BaSn₅ (space group P6/mmm) was studied in r2SCAN meta-GGA, where its visible light transmittance of a 10 nm film equals 16 %.
La₃Ir₂Pd₂Si₄ (space group Immm) was studied in r2SCAN meta-GGA, where its V_zz(Ir) equals -0.57 ×10²¹ V/m², its quadrupole asymmetry parameter for iridium equals 0.19, its magnitude of e²qQ/h at the Ir site equals 11.2 MHz and its highest Ir NQR frequency equals 5.63 MHz.
Holes in Sr2CaWO6 (space group P21/c) was studied in r2SCAN + SOC (remark: The holes are so heavy that they may hop rather than move in bands, which the calculation assumes), where its maximum power factor divided by relaxation time at room temperature equals 11 ×10¹⁰ W/(m K² s), its maximum power factor divided by relaxation time at 600 K equals 12 ×10¹⁰ W/(m K² s) and its maximum power factor divided by relaxation time at 900 K equals 14 ×10¹⁰ W/(m K² s).
Within G0W0 from r2SCAN, plus r2SCAN's shift by spin-orbit coupling, PbVO₃Cl (space group Pnma) (after r2SCAN+rVV10 structural relaxation) is found to have a calculated electronic band gap of 3.5 eV. When it is measured, the band gap is 2.25 eV (powder, diffuse reflectance).
Within HSE06 hybrid DFT, RbTeSe (space group C2) is found to have a calculated SOC-corrected minimum direct gap of 1.19 eV.
BaV2O6·H2O (space group P212121) (on the r2SCAN structure) was studied in G0W0 from r2SCAN, where its calculated electronic band gap equals 5.4 eV.
FeCo₂Ni (space group I-4m2) was studied in r2SCAN + SOC, where its m_L(Fe) with spins along the c direction equals 0.052 Bohr magnetons and its m_orb(Fe) for M ∥ a equals 0.048 Bohr magnetons.
Within r2SCAN meta-GGA, Ca₃La₂Pt₂ (space group C2/m) is found to have a density of states at the Fermi level of 0.85 per eV per atom and an unrenormalized Sommerfeld coefficient γ_0 of 13.93 mJ/(mol K²).
Within r2SCAN meta-GGA, Mg₃RhIr₂Ga₃ (space group P-62m) is found to have a V_zz(Rh) of 0.95 ×10²¹ V/m².
Rb2Tl2Se2S (space group C2/m) was studied in r2SCAN+rVV10 shifted to the HSE06 gap, where its 589 nm refractive index equals 1.97.
Within r2SCAN with HSE06 band edges, antisite O on the N sublattice (O_N) in ZnGa₃ON₃ (space group P1) (position 1a, x/a = 0.15, y/b = 0.33, z/c = 0.44) is found to have a (+1/0) donor level above the valence band of 2.58 eV.
CaBi2TiO6 (space group R3) was studied in r2SCAN meta-GGA, where its √⟨u²⟩ per Cartesian component for Ca at 0 K equals 0.046 Å, its √⟨u²⟩ per Cartesian component for Bi at 0 K equals 0.034 Å, its √⟨u²⟩ per Cartesian component for Ti at 0 K equals 0.040 Å and its √⟨u²⟩ per Cartesian component for O at 0 K equals 0.061 Å.
Sr₂MnAlO₆ (space group Fm-3m) was studied in r2SCAN meta-GGA, where its Curie temperature equals 83 K, its T_MFA equals 95 K, its Weiss temperature equals 95 K and its spin wave (SW) bandwidth W_SW equals 16 meV.
the PtAl (111) (P2₁3)/Mg₂Ge (111) (Fm-3m) interface was studied in r2SCAN+rVV10 (remark: this method failed a lab check: work of separation), where its interfacial work of separation equals 2.02 J/m2.
Within r2SCAN meta-GGA, the 197Au Mössbauer spectrum of Ca₃Au₂Zn₃ (space group Cmcm) is found to have an Au quadrupole splitting of 1.34 mm/s, a V_zz(Au) of 11.7 ×10²¹ V/m² and a quadrupole asymmetry parameter for gold of 0.72.
BaFe₄As₁₂ skutterudite was studied in r2SCAN meta-GGA, where its V_zz(Ba) equals 0.62 ×10²¹ V/m², its quadrupole asymmetry parameter for barium equals 0.09, its magnitude of e²qQ/h at the Ba site equals 3.52 MHz, its highest Ba NQR frequency equals 1.76 MHz, its V_zz(Fe) equals 8.97 ×10²¹ V/m² and its quadrupole asymmetry parameter for iron equals 0.58.
Within r2SCAN with HSE06 band edges, Ge on B's site in SrB2O4 (space group Pbcn) (in the growth that favours it most) (remark: further charges may be stable) is found to have a charge-state +1 formation energy (E_F at the VB maximum) of -1.35 eV.
Within r2SCAN meta-GGA, La₂IrAg (space group P2₁/m) is found to have a V_zz(Ir) of -15.9 ×10²¹ V/m², a quadrupole asymmetry parameter for iridium of 0.75, a magnitude of e²qQ/h at the Ir site of 313 MHz and a highest Ir NQR frequency of 171 MHz.
CoIr₅ (space group P-62m) was studied in r2SCAN + SOC, where its Co orbital magnetic moment (spin quantization axis along [120]) equals 0.031 Bohr magnetons and its m_orb(Co) for M ∥ a equals 0.028 Bohr magnetons.
RhSi₂O(PO₄)₃ (space group P321) (600 K) was studied in r2SCAN meta-GGA, where its cutoff frequency for 50% of the phonon heat transport in 100 nm grains equals 60 cm⁻¹.
Within r2SCAN meta-GGA, Ca₂Mg(CO₃)₃ (space group P31c) (300 K) is found to have a four-phonon share of heat-carrying phonon scattering in per cent of 11 and a coherence contribution to lattice thermal conductivity in percent of 22.
MoCrGaC (space group P-6m2) was studied in r2SCAN meta-GGA, where its Curie temperature equals 269 K, its T_MFA equals 754 K, its Weiss temperature equals 754 K and its spin wave (SW) bandwidth W_SW equals 419 meV.
the MgAs₄ (100) (P4₁2₁2)/Cu₃NbS₄ (110) (P-43m) interface was studied in r2SCAN+rVV10, where its interfacial work of separation equals 0.54 J/m2 and its interfacial dipole energy equals -1.98 eV.
indium(III) selenide (In₂Se₃) (space group P-3m1) was studied in HSE06 + SOC, where its intrinsic charge-carrier density (n_i, 300 K) equals 5e+14 per cm³.
Within r2SCAN meta-GGA, Al-site La paired with O-site Cl (La_Al–Cl_O) in alpha-alumina (space group R-3c) (remark: Cl_O–La_Al(-1) is lower with its parts further apart; the host may rearrange around Cl_O–La_Al(-1)) is found to have a (+1/−1) transition level above the valence band of 7.13 eV.
RbAgOsCl₆ (space group P1) was studied in r2SCAN+rVV10, where its conduction-band density-of-states effective mass equals 3.5 m_0, its 300 K effective density of conduction-band states N_C equals 1.6e+20 per cm³, its ΔE to next CB (same spin) equals 0.07 eV, its absolute energy difference between the majority- and minority-spin conduction band edges equals 0.14 eV, its effective hole mass equals 7.6 m_0 and its m_h* (DOS) equals 4.3 m_0.
Sr₂BN₂Br (space group R-3m) (300 K) was studied in r2SCAN meta-GGA, where its cutoff frequency for 50% of the phonon heat transport in 100 nm grains equals 76 cm⁻¹ and its cutoff frequency for 90% of the phonon heat transport in 100 nm grains equals 134 cm⁻¹.
the In₀.₈₁₂₅Ga₀.₁₈₇₅As₀.₀₆₂₅P₀.₉₃₇₅/In₀.₄₃₇₅Al₀.₅₆₂₅As₀.₅P₀.₅ heterojunction, pseudomorphic on InP(001) was studied in HSE06 + SOC, where its CBM of In₀.₄₃₇₅Al₀.₅₆₂₅As₀.₅P₀.₅ relative to In₀.₈₁₂₅Ga₀.₁₈₇₅As₀.₀₆₂₅P₀.₉₃₇₅ equals 0.481 eV.
Within r2SCAN + SOC, holes in CuInP2Se6 (space group P-31c) (remark: The undoped crystal's own electrons and holes change the coefficient by 10 μV/K or more up to 10¹⁹ per cm³ at 600 K and up to 10²⁰ at 900 K, and the second set's often at heavier doping and lower temperature too. Those values, of which some even have their sign reversed, hang on the gap, and on giving electrons and holes the same relaxation time. r2SCAN usually makes a gap too narrow) is found to have a maximum power factor divided by relaxation time at 600 K of 18 ×10¹⁰ W/(m K² s).
Within DD-RSH-CAM, an O vacancy (V_O) in silver(III) oxide (Ag₂O₃) (space group Fdd2) (16b position, fractional coordinates 0.02, 0.33, 0.12) is found to have a (+2/+1) double donor level above the valence band of 0.89 eV and a (+2/+1) double donor level below the conduction band of 1.04 eV.
Sr₂AlRuO₆ (space group R-3m) was studied in r2SCAN + SOC, where its m_L(Ru) with spins along the c direction equals -0.012 Bohr magnetons and its m_orb(Ru) for M ∥ a equals -0.015 Bohr magnetons.
aurostibite (gold diantimonide) was studied in r2SCAN meta-GGA, where its V_zz(Au) equals -1.28 ×10²¹ V/m², its quadrupole asymmetry parameter for gold equals 0.00, its magnitude of e²qQ/h at the Au site equals 16.9 MHz and its highest Au NQR frequency equals 8.46 MHz.